Calculated properties

ScTe$_2$ (space group P$\bar{1}$); PET-OMat-S (machine-learned potential); highest zone-center phonon frequency of the computed cell: 234.0 cm⁻¹
IrSF (space group P3m1), at 2 GPa; HSE06+D3; volume: 15 Å³ per atom
SrSnWO$_6$ (space group P312); vdW-DF2; volume: 15 Å³ per atom
Ta$_2$Te$_3$Se (space group P$\bar{3}$m1); HSEsol; computed band gap: 0.0 eV
AuSbAs (space group P3m1); HSE06; ΔE$_f$: 0.1 eV atom⁻¹
ZrIrRhIn (space group I-4m2); PBEsol; elastic tensor component C$_{13}$: 165.9 GPa; elastic tensor component C$_{33}$: 296.1 GPa; elastic tensor component C$_{44}$: 102.3 GPa; Drude plasma energy ħω_p averaged over directions: 4.792 eV; Drude ħω_p (ab-plane component): 1.939 eV; unscreened plasma frequency along c: 7.834 eV
AlGaSrSe4 (space group P4/nbm); PBEsol; lowest optical phonon frequency at Γ (imaginary shown as negative): 48.07 cm⁻¹; mean clamped-ion dielectric constant: 6.419; long-wavelength refractive index n$_∞$ averaged over polarisation directions: 2.534; optical anisotropy Δn (n$_e$ − n$_o$): 0.299
Heusler MnFe$_2$Ge; WC; magnetic moment per atom: 0.8 μ_B/atom; vs measured: MnFe2Ge (hexagonal DO19, P63/mmc): saturation moment per atom 1.212 μB (5 K, vibrating sample magnetometry)
In$_6$Te$_3$Se$_2$S (space group P1); r2SCAN (remark: doubtful: it includes the strain energy of another functional's geometry); ΔE$_f$: -0.5 eV atom⁻¹
BeSe (space group P-3m1); B1WC; computed smallest direct gap: 5.241 eV; vs measured: BeSe (zincblende, F-43m): smallest direct gap 5.5 eV (direct gap at zone centre)
HfAg (space group P2$_1$/m), fixed HfPd cell; r2SCAN+SOC; density of electronic states g(E) within roughly 0.2 eV on either side of the Fermi level: 0.878 states/eV per atom; Fermi-surface average of v$_F$: 2.908 10⁵ m/s
LuZrF$_6$ (space group Fm$\bar{3}$m); SevenNet-0 (machine-learned potential); elastic tensor component C$_{11}$: 218.5 GPa; elastic tensor component C$_{12}$: 6.48 GPa; elastic tensor component C$_{44}$: -5.83 GPa